compound; space group; case; theory; remark; result; lab value
TiPtNiAl3; Amm2; (010)-oriented surface, film thickness 5.8 Å; r2SCAN meta-GGA; -; work function φ 4.5 eV; -
white tin (Sn); -; -; DFT (PBE); -; mean atomic volume 28 Å3/atom; volume = 27.06 Å³/atom (298 K, diffraction)
MoSeTe; P63mc; phosphorus-on-tellurium substitution, sublattice concentration 1/8; HSE06 hybrid DFT; doubtful; "total spin moment per cell 0.000 Bohr magnetons; maximum atom-resolved spin moment 0.000 Bohr magnetons"; -
IrSi2; Fm-3m; (111)-oriented surface, film thickness 6.6 Å; vdW-DF-C09; doubtful: it includes the strain energy of another functional's geometry; surface energy γ 1.4 J m⁻²; -
Ti5SnN6; C2/m; neutral tin antisite on the titanium site (site 2 of 3), 24-atom host supercell, chemical potentials taken from the elemental phases; PET-OMat-S (machine-learned potential); -; energy of formation 6.5 eV; -
Ta2NbWMo2; Cmm2; (010)-oriented surface, film thickness 4.6 Å; DFT (PBEsol); -; density of electronic states g(E) within roughly 0.2 eV on either side of the Fermi level 1.258 states/eV per atom; -
LaCoSi; P4/nmm; (100)-oriented surface, film thickness 8.0 Å; optB86b-vdW; doubtful: it includes the strain energy of another functional's geometry; surface energy γ 1.4 J m⁻²; -
YScInN3; Imm2; -; r²SCAN+D3(BJ)-ATM; -; Debye temperature derived from elastic moduli 598.5 K; -
W4S3Se5; P3m1; chlorine-on-selenium substitution (site 1 of 5), doped with 20% chlorine; PBE+D3(BJ); -; "unit cell dimension a 3.203 Å; unit-cell edge length c 25.37 Å; average distance from the dopant site to its 3 nearest neighbors 2.588 Å; per-atom volume change ΔV/V_0 -0.658 %"; -
WSi3C4; P3m1; aluminum-on-silicon substitution (site 3 of 6), doped with 16.7% aluminum; DFT (PBE); -; density of electronic states g(E) within roughly 0.4 eV on either side of the Fermi level 0.287 states/eV per atom; -
MgZn4O5; R3m; neutral vacancy on the zinc sublattice (site 2 of 4), 30 atoms per supercell; RPBE+D3; doubtful: the moment doesn't fit the electron count, so bands are partly filled on this k-mesh; "total spin moment per cell 1.751 Bohr magnetons; maximum atom-resolved spin moment 0.224 Bohr magnetons"; -
InGaAs2; Amm2; neutral gallium antisite on the indium site (site 3 of 3), 32 atoms per supercell; vdW-DF-cx; -; calculated energy gap between occupied and unoccupied states 0.070 eV; -
Ca2Cu; Pnma; -; DFT (PBEsol); -; density of electronic states g(E) within roughly 0.4 eV on either side of the Fermi level 0.771 states/eV per atom; -
CdZn5Se3Te3; P3m1; bromine-on-selenium substitution (site 1 of 3), sublattice concentration 1/9; DFT (PBEsol); -; "unit cell dimension a 4.217 Å; unit-cell edge length c 20.70 Å; average distance from the dopant site to its 4 nearest neighbors 2.726 Å; per-atom volume change ΔV/V_0 2.092 %"; -
Zr2TiNiSi4; Pm; gallium-on-silicon substitution (10-fold site), doped with 12.5% gallium; DFT (PBEsol); -; density of electronic states g(E) within roughly 0.4 eV on either side of the Fermi level 0.536 states/eV per atom; -
Hf2ZrC3; Immm; (001) surface, 4.9 Å film; DFT-LDA; -; surface energy γ 4.2 J m⁻²; -
TaWO4; Cmmm; (100)-oriented surface, film thickness 14.0 Å; DFT (PBEsol); -; density of electronic states g(E) within roughly 0.2 eV on either side of the Fermi level 0.461 states/eV per atom; -
α-Ti; P63/mmc; vanadium substitutional, sublattice concentration 1/36; DFT (PBEsol); -; energy of substitution 0.5 eV; -
Ti4Nb3Al9; P4/mmm; zirconium-on-titanium substitution (site 3 of 3), sublattice concentration 1/8; WC; -; density of electronic states g(E) within roughly 0.4 eV on either side of the Fermi level 0.637 states/eV per atom; -
NbAs2; C2/m; (010)-oriented surface, film thickness 5.1 Å; DFT (PBE); -; "mean distance to the closest neighbouring atom 2.606 Å; film thickness t from the outermost nuclear positions 3.611 Å; minimum atomic pair distance r_min 2.536 Å"; -
CoNiGeSi; Pmc21; (010)-oriented surface, film thickness 5.8 Å; DFT (PBEsol); -; surface energy γ 2.3 J m⁻²; -
InAlS3; R-3; (10-10)-oriented surface, film thickness 7.3 Å; HSE06@PBE; -; calculated band gap E_g 2.4 eV; -
La2Sb; I4/mmm; neutral hydrogen interstitial defect, 30 atoms per supercell; RPBE; -; density of electronic states g(E) within roughly 0.4 eV on either side of the Fermi level 1.045 states/eV per atom; -
RuNiSi2; -; thin (110)-oriented layer, t ≈ 8 Å, outermost Ru atoms replaced with Co; DFT (PBE); -; calculated band gap E_g 0.0 eV; -